[PW91] TaWS4 [P-6m2]: density of states within about 0.2 eV of the Fermi level = 0.381 states/eV per atom
[DFT-PBEsol] K2NiF4-type La2NiO4: density of states within about 0.2 eV of the Fermi level = 0.449 states/eV per atom, spin polarisation near the Fermi level = -71.32 %, largest spin moment on one atom = 0.689 μB; vs experiment: La2NiO4 (phase not stated): ordered moment 1.68 μB (for Ni, neutron diffraction)
[LDA (VWN)] HfTaSi2 [R-3m, #166], under uniaxial strain of -2% in the [11-20] direction: density of states within about 0.2 eV of the Fermi level = 0.539 states/eV per atom, mean Fermi velocity = 4.642 10⁵ m/s
[DFT (LDA)] iron palladium [Pm-3m, #221], P = 4.5 GPa (remark: not the ground state): density of states within about 0.2 eV of the Fermi level = 1.476 states/eV per atom, mean Fermi velocity = 2.704 10⁵ m/s, spin polarisation near the Fermi level = -86.99 %, largest spin moment on one atom = 2.831 μB; vs experiment: FePd (CuAu (L1_0) type, ordered, P4/mmm) at ambient pressure: ordered moment 2.9 μB (for Fe, extrapolated to 0 K, neutron diffraction and magnetization)
[DFT-PBE] Mg6CuSn [Amm2, #38], ε_biax = +3% in the (001) plane, all other strains zero: density of states within about 0.2 eV of the Fermi level = 0.418 states/eV per atom, mean in-plane stress, positive in tension = 2.534 GPa
[DFT (LDA)] TaIrCo2 [P4/mmm, #123]: density of states within about 0.2 eV of the Fermi level = 0.818 states/eV per atom, mean Fermi velocity = 3.179 10⁵ m/s
[DFT (LDA)] NbMoSe3Te, sheet: density of states within about 0.2 eV of the Fermi level = 0.603 states/eV per atom
[DFT-PBEsol] MnFePtNi [Pmmm, #47] (remark: not the ground state): density of states within about 0.2 eV of the Fermi level = 1.152 states/eV per atom, mean Fermi velocity = 2.895 10⁵ m/s, spin polarisation near the Fermi level = 27.17 %, largest spin moment on one atom = 2.630 μB
[DFT (r2SCAN)] WMoCo6 [P-6m2], at 20 GPa: density of states within about 0.2 eV of the Fermi level = 0.548 states/eV per atom, spin polarisation near the Fermi level = -0.31 %, largest spin moment on one atom = 0.510 μB
[SCAN] titanium nitride: density of states within about 0.2 eV of the Fermi level = 0.406 states/eV per atom, mean Fermi velocity = 7.348 10⁵ m/s
[DFT (r2SCAN)] Ga2AlP3 [P-3m1, #164], cell parameters taken from In2AlP3: density of states within about 0.2 eV of the Fermi level = 0.555 states/eV per atom
[DFT (r2SCAN)] NbSSe [R3m, #160], cell parameters taken from MoSSe: density of states within about 0.2 eV of the Fermi level = 0.814 states/eV per atom, mean Fermi velocity = 2.505 10⁵ m/s
[DFT-PBEsol] AgCuAl [P3m1], at 9 GPa: density of states within about 0.2 eV of the Fermi level = 0.283 states/eV per atom, mean Fermi velocity = 9.259 10⁵ m/s
[LDA (VWN)] Nb2CuAl [Pmmm, #47], (001)-plane biaxial strain: +2%: density of states within about 0.2 eV of the Fermi level = 0.700 states/eV per atom, mean Fermi velocity = 3.675 10⁵ m/s
[DFT (LDA)] Ni3ZnN [Pm-3m]: density of states within about 0.2 eV of the Fermi level = 0.687 states/eV per atom
[DFT-PBE] TaNbN2 [Pmm2, #25]: density of states within about 0.2 eV of the Fermi level = 0.059 states/eV per atom
[DFT-PBEsol] HfTaSiGe [Pmm2, #25]: density of states within about 0.2 eV of the Fermi level = 0.473 states/eV per atom
[PBE+D3(BJ)] Ge3PbC4 [P3m1]: density of states within about 0.2 eV of the Fermi level = 0.497 states/eV per atom
[DFT (r2SCAN)] SiPd [I-4m2]: density of states within about 0.2 eV of the Fermi level = 0.505 states/eV per atom, mean Fermi velocity = 7.181 10⁵ m/s
[DFT-PBEsol] YNiGe3 [Cmmm], on the lattice of YNiSi3 (remark: doubtful): density of states within about 0.2 eV of the Fermi level = 0.257 states/eV per atom
[DFT (r2SCAN)] niobium nitride [P6_3mc, #186]: density of states within about 0.2 eV of the Fermi level = 0.256 states/eV per atom, mean Fermi velocity = 3.177 10⁵ m/s, shear modulus (Hill average) = 52.67 GPa, Young's modulus (Hill average) = 147.2 GPa, energy relative to the P63/mmc structure = 412.5 meV/atom, Poisson's ratio (Hill average) = 0.397; vs experiment: NbN (hexagonal epsilon-NbN, P63/mmc): shear modulus 200.5 GPa (ceramic, 300 K, ultrasonic interferometry), Poisson's ratio 0.272 (ceramic, 300 K, ultrasonic interferometry); NbN (hexagonal): Young's modulus 480 GPa
[PBE+D3] MgSn3 [P6_3/mmc, #194], cell parameters taken from ZnSn3 (remark: doubtful: the k-mesh, or the interpolation on it, may be too coarse): density of states within about 0.2 eV of the Fermi level = 0.537 states/eV per atom
[DFT (r2SCAN)] TiWRuAl2 [I4mm, #107], under uniaxial strain of +1% in the [100] direction: density of states within about 0.2 eV of the Fermi level = 0.670 states/eV per atom, uniaxial stress, positive in tension = 0.954 GPa
[DFT-PBEsol] HfTaNbC3 [P3m1, #156], under uniaxial strain of -2% in the [0001] direction: density of states within about 0.2 eV of the Fermi level = 0.268 states/eV per atom